Simulation summary

Task: estimate the MACE-MPA-0 (machine-learned potential) result for Ga2AlP3 (P3m1) (remark: without LO-TO splitting).
Answer: highest zone-center phonon frequency 426 cm-1

Q: What does PET-OMat-S (machine-learned potential) give for Na2MgZnB2N4 (C222)?
A: The volume is 14.9 Å³/atom.

Task: estimate the DFT-r2SCAN result for 2H-SiC (P63mc) (+3% shear strain between [1-100] and [0001]).
Answer: lowest optical phonon at the zone centre (negative if imaginary) 271.2 cm⁻¹, mean lattice thermal conductivity at 300 K 466.0 W/(m K), lattice thermal conductivity across the c axis at 300 K 489.4 W/(m K), lattice thermal conductivity along the c axis at 300 K 419.2 W/(m K) and mean lattice thermal conductivity at 300 K with a single isotope of each element 525.7 W/(m K)
Experimentally, unstrained SiC (6H, P63mc) has a thermal conductivity of 273 W/(m K) (single crystal, along c, 300 K, semi-insulating). Experimentally, unstrained SiC (hexagonal α, P63mc) has a thermal conductivity of 490 W/(m K) (single crystal, in the basal plane, 298 K). Experimentally, unstrained SiC (phase not stated) has a thermal conductivity of 4.9 W/(cm K), or 490 W/(m K) (substrate).

Q: What does DFT-r2SCAN give for ordered RhSn1.5Ge0.5 (Fmm2) (on the lattice of Rh2InSn3) (remark: without LO-TO splitting)?
A: The highest zone-center phonon frequency is 223 cm-1.

Q: What does DFT-r2SCAN give for TiMnIrNi (Pmmm) (remark: not the ground state; without LO-TO splitting)?
A: The highest zone-center phonon frequency is 289 cm-1.

Task: estimate the DFT-PBEsol result for Mg2LaScMn4Al2 (C222).
Answer: bulk modulus 83 GPa

Q: What does DFT-r2SCAN give for Cd2ZnSe3 (I-4m2) (at 6 GPa)?
A: The mean lattice thermal conductivity at 300 K is 2.126 W/(m K), the lattice thermal conductivity across the c axis at 300 K is 2.493 W/(m K) and the mean lattice thermal conductivity at 300 K with a single isotope of each element is 2.146 W/(m K).
Measurements on Cd2ZnSe3 (alloy, P63mc) at ambient pressure find a thermal conductivity of 2.449 W/(m K) (295 K, photopyroelectric diffusivity and effusivity).

Q: What does MACE-MPA-0 (machine-learned potential) give for HfTaN (Pmn21)?
A: The bulk modulus is 207 GPa.

Task: estimate the DFT-r2SCAN result for PtRhAl2 (Fm-3m).
Answer: formation energy -1.06 eV/atom

Q: What does DFT-r2SCAN give for ZnPdAu6 (I4/mmm)?
A: The density is 16.79 g/cm³, the mean distance to the nearest neighbour is 2.820 Å, the lattice constant a is 4.038 Å, the lattice constant c is 16.42 Å and the mean distance from the Zn site to its 12 nearest neighbours is 2.823 Å.

Task: estimate the DFT-HSE06 result for L12 VRh3 (remark: without LO-TO splitting).
Answer: highest zone-center phonon frequency 247 cm-1

Q: What does DFT (LDA) give for LuOsH6 (R-3m)?
A: The density of states within about 0.2 eV of the Fermi level is 0.437 states/eV per atom and the largest spin moment on one atom is 0.001 μB.

Task: estimate the DFT (LDA) result for Cu2ZnSiSe2Te2 (C2).
Answer: mean electron effective mass 0.06 m_e

Task: estimate the DFT-r2SCAN result for Ba5Sb2OTe (P4/mmm).
Answer: calculated smallest direct gap 0.882 eV

Task: estimate the DFT-r2SCAN result for Hg2GeSiSb4 (I-4).
Answer: lowest optical phonon at the zone centre (negative if imaginary) 22.11 cm⁻¹

Q: What does DFT-r2SCAN give for FePt3B2 (Fmm2)?
A: The density of states within about 0.2 eV of the Fermi level is 0.507 states/eV per atom, the spin polarisation near the Fermi level is -35.85 % and the largest spin moment on one atom is 3.021 μB.

Q: What does DFT-PBEsol give for NaGaAs (C2/m) (at 1.5 GPa)?
A: The volume is 22.1 Å³/atom.

Q: What does DFT-PBEsol give for Cd2Zn4S5Se (R3m)?
A: The mean electron effective mass is 0.13 m_e.

Q: What does DFT-PBEsol give for YSc3In2N6 (P3m1) (+3% biaxial strain in the (10-10) plane)?
A: The volume is 12.7 Å³/atom.

Task: estimate the DFT-PBEsol result for CaAl2B2O7 (R32) (remark: doubtful).
Answer: hole mass (harmonic mean over directions) 4.404 m_e

Q: What does DFT (LDA) give for SnSi4 (I-4m2)?
A: The lowest optical phonon at the zone centre (negative if imaginary) is 63.19 cm⁻¹.

Task: estimate the r²SCAN+D3(BJ) result for Rb2LiAgThO4 (Cm).
Answer: mean electronic relative permittivity 3.747 and long-wavelength refractive index (mean over directions) 1.936

Q: What does HSE06+D3 give for SiCl4 (I-43m)?
A: The calculated band gap is 7.23 eV.

Q: What does DFT-PBEsol give for HfS2 (Pnma)?
A: The volume is 17.2 Å³/atom.